Calculated properties

Crystal; Symmetry; System; Method; Remark; Cell volume per atom [Å3/atom]; observed
Hg1 S1; #5; -; r²SCAN+D3(BJ); -; 24.1; Hg1 S1 (F-43m): volume 25.05 Å³/atom (diffraction)
Mg2Au2Al; C2/m; -; OFR2; -; 18.4; -
Ag2 Cu2 La1 Lu1 Zn6; #44; +1.6% (010) biaxial strain; HSEsol; -; 17.5; -
Cu4 Ti3; #139; +1% (001) biaxial strain; r2SCAN; -; 13.8; unstrained Cu4 Ti3 (I4/mmm): volume 13.86 Å³/atom (diffraction)
Ag4S3O3; P1; -; r2SCAN; -; 16.8; -
Ge1 Se6 Sn2; #148; -; HSE06+D3(BJ); -; 23.6; -
Ag2 Cl6 In1 Na1; #146; -1.5% (0001) biaxial strain; WC; -; 23.4; -
Ge4 Hf1 Ni4 Ti2 Zr1; #6; -; HSE06; -; 15.6; -
Cd1 Ga1 Pt2; #123; -; PET-OMAD-S (machine-learned potential); -; 15.6; -
C1 Mg1 Y3; #221; -; r²SCAN-L; -; 24.5; -
Lu1 O2 Rb1; #194; -; r²SCAN+D3(BJ)-ATM; -; 16.1; Lu1 O2 Rb1 (R-3m): volume 15.98 Å³/atom (diffraction)
Ba1 Na1 O6 Ti2; #123; -; PBEsol; -; 12.0; -
Al3 Rh1; #194; -; LDA; -; 14.9; -
Bi2 Sc3 Te1; #12; -; BEEF-vdW; -; 27.3; -
MnPt; Pmma; -; HSE06; -; 15.3; MnPt (P4/mmm): volume 13.79 Å³/atom (diffraction)
Ga1 Sb1 Sn1; #164; uniaxial strain ε = -3% along [1-100]; MACE-MPA-0 (machine-learned potential); -; 31.9; -
L21 MnRu2Sn; -; -; HSE06; not the ground state; 15.0; -
As1 Cs1 K1 Na1; #164; -; LDA; -; 33.1; -
Br2 I2 In2 Pb1; #12; -; r²SCAN+rVV10; -; 37.3; -
In1 O2 Ti4 Zn1; #187; -; rev-vdW-DF2; -; 13.6; -
Al1 In2 P3; #164; -; PBEsol; -; 18.8; -
S3 Ti1; #11; -; rVV10; -; 19.1; volume 18.12 Å³/atom (293 K, diffraction)
Al1 Ca2 Ga3; #8; -; HSE06; -; 21.6; -
Bi1 Sb1 Tl2; #122; -; PBEsol; -; 38.5; -